Calculated properties

[r2SCAN+U+rVV10] Ba2TiOF6 in C2/m: formation energy = -3.94 eV per atom
[r2SCAN+rVV10] SrMgIn2 in Pnma: formation energy = -0.45 eV per atom
[r2SCAN] η-carbide W3Fe3C: formation energy = 0.04 eV per atom
[r2SCAN] La2Ni4GeP3 in P4mm: formation energy = -0.97 eV per atom
[r2SCAN] VNi in P4/mmm: formation energy = -0.18 eV per atom
[r2SCAN] kyanite-type Al2GeO5: formation energy = -2.76 eV per atom
[r2SCAN+rVV10] Ba3TaSb3O in Pnma: formation energy = -1.47 eV per atom
[HSE06] Rb3NbO4 in Pnma: formation energy = -2.21 eV per atom
[r2SCAN] Ca2ZrTiGe2O10 in P-1: formation energy = -2.92 eV per atom
[r2SCAN0] alamosite (lead metasilicate): formation energy = -2.40 eV per atom; vs measured: formation enthalpy = -273.83 kcal/mol (alamosite)
[r2SCAN] AcHf2N3 in Immm: formation energy = -1.71 eV per atom
[HSE06] La2Sn2O7 in Fd-3m: formation energy = -2.64 eV per atom; vs measured: formation enthalpy = -3091 kJ/mol (drop solution calorimetry with the oxides' enthalpies)
[r2SCAN] Os in Fm-3m: formation energy = 0.16 eV per atom
[r2SCAN] Y3Pt in Pnma: formation energy = -0.76 eV per atom
[r2SCAN+U] Ni9O10 in P-1: formation energy = -1.14 eV per atom
[r2SCAN+rVV10] Ba4VN4 in P-1: formation energy = -1.10 eV per atom